DFT results

LiAlNb₂O₆ in Pmm2, pressurized to 8 GPa; HSE06; theoretical band gap 0.0 eV
ordered Mg₀.₄Cd₀.₂Zn₀.₄S in Imm2; MACE-MPA-0 (machine-learned potential); volume 23 Å^3/atom
NbNiSi in F4̄3m; PBEsol; electronic density of states near the Fermi level (within about 0.2 eV) 0.919 states/eV per atom; avg. Fermi velocity vF 3.162 10⁵ m/s; isotropic shear modulus μ (Hill approximation) 77.48 GPa; E_VRH 204.9 GPa; single-crystal elastic constant C11 289.7 GPa; single-crystal elastic constant C12 143.3 GPa
AgCrSSe in R3m, at 3 GPa; PBE; net magnetic moment μ 0.8 Bohr magnetons per atom
YSc₂Ga₂N₅ in R3̄m; PET-OMat-S (machine-learned potential); volume 11 Å^3/atom
RuCo in Cmmm; PBE; ΔHf 0.4 eV atom⁻¹
Fe₂RuNi₂ in I4mm, same cell size and shape as Fe₂CoNi₂; PBEsol; average nearest-neighbor distance 2.450 Å; mean bond length between the Ru site and its 12 nearest neighbours 2.509 Å
Mn2SnTiO6 in R3; PBE0; theoretical direct gap Eg,dir 3.066 eV; largest local spin magnetic moment μ_spin 4.487 Bohr magnetons
Ca₃MgF₈ in Cmmm, (010)-plane biaxial strain: -2%; HSE06@PBE; theoretical band gap 8.7 eV
HfSnS₄ in Imma; AM05; hole effective mass mh* harmonically averaged over directions 0.704 mₑ
Ge5S2SeTe2 in I4mm; optB88-vdW; volume 25 Å^3/atom
Ni₃Sn₂Bi₂ in C2/m; LAK (remark: doubtful: it includes the strain energy of another functional's geometry); ΔHf 0.2 eV atom⁻¹
Ni₃Zn₃Sn₂ in Pmm2; vdW-DF-cx; ΔHf 0.0 eV atom⁻¹
CdCl2-type CoCl2 in R-3m, +0.8% uniaxial strain along [11-20]; LDA (VWN); theoretical band gap 0.0 eV [expt.: unstrained CoCl2 (R-3m): optical gap 3.35 eV (single crystal, charge-transfer absorption edge)]
AlNbO₄ in I4̄m2; revTPSS (remark: doubtful: it includes the strain energy of another functional's geometry); ΔHf -2.6 eV atom⁻¹
CaBi₂O₄ in Imma; GLLB-SC; theoretical band gap 3.2 eV
SrIn₂ in P6₃/mmc, uniaxial ε_[11̄00] = +2%, ε⊥ = 0; PBE; electronic density of states near the Fermi level (within about 0.2 eV) 0.188 states/eV per atom; ΔE vs. the undeformed cell 2.488 meV per atom; axial stress under uniaxial loading (tensile positive) 1.273 GPa
PbPt₃S₄Se₄ in P2/m; r²SCAN+rVV10; electronic density of states near the Fermi level (within about 0.4 eV) 0.189 states/eV per atom
TiAgCu₂ in Fm3̄m; AM05; theoretical band gap 0.0 eV
ordered Ga₀.₆Al₀.₄P₀.₈As₀.₂ in R3m; LDA; ΔHf -0.5 eV atom⁻¹
ordered Ge₀.₁₂₅Si₀.₈₇₅ in P4̄m2; PET-OMat-S (machine-learned potential); single-crystal elastic constant C44 70.31 GPa; isotropic Poisson ratio (VRH) 0.215; Vickers hardness HV from an empirical formula 8.877 GPa; polycrystalline P-wave velocity 7.762 km/s; transverse elastic wave velocity in the polycrystal 4.674 km/s; θD from the mean sound velocity 559.9 K
ordered Ga₀.₅Al₀.₅P in Pmn2₁; LDA; volume 20 Å^3/atom
Ga in Cmce, (100)-plane biaxial strain: +2.4%; SevenNet-l3i5 (machine-learned potential) (remark: without LO-TO splitting); ω_max(Γ) 173 cm-1 [expt.: unstrained Ga (Cmce): highest zone-centre phonon 246 cm⁻¹ (Raman scattering)]
21R-SiC, uniaxial ε_[11̄00] = +1.5%, ε⊥ = 0; PBEsol; average nearest-neighbor distance 1.893 Å; minimum first-shell distance around C 1.893 Å; maximum distance from C to its first-shell neighbors 1.905 Å
2H-Si₀.₅Ge₀.₅; GW (G₀W₀@PBE); theoretical direct gap Eg,dir 1.107 eV
rock-salt SnTe in Fm-3m, +1.5% biaxial strain in the (0001) plane; PBEsol; ΔE vs. the undeformed cell 2.909 meV per atom; direction-averaged in-plane stress σip (positive for tension) 1.000 GPa
A15 V₃Si, (001)-plane biaxial strain: +0.5%; r2SCAN; ΔE vs. the undeformed cell -0.134 meV per atom; direction-averaged in-plane stress σip (positive for tension) 0.516 GPa
FeNiP2Br2 in Pm, at 9 GPa; PBEsol; maximum distance from Ni to its first-shell neighbors 2.412 Å; ΔV/V -8.590 %
ordered Mg₀.₂₅Zn₀.₇₅S in P4̄3m, (111)-plane biaxial strain: -1.5%; PET-MAD-S 1.6 (machine-learned potential); ΔE vs. the undeformed cell 3.940 meV per atom; direction-averaged in-plane stress σip (positive for tension) -2.133 GPa
ordered Sn₀.₅Ge₀.₅ in C2/m, (001)-plane biaxial strain: +0.75%; PBEsol; maximum distance from Sn to its first-shell neighbors 3.629 Å; lattice strain perpendicular to the (001) planes -0.541 %
ordered Ta₀.₄Nb₀.₆N in P6̄m2, (0001)-plane biaxial strain: -2.25%; PBEsol (remark: doubtful); electronic density of states near the Fermi level (within about 0.2 eV) 0.062 states/eV per atom
LaYTi2O6 in P4/mmm; PBEsol; volume 12 Å^3/atom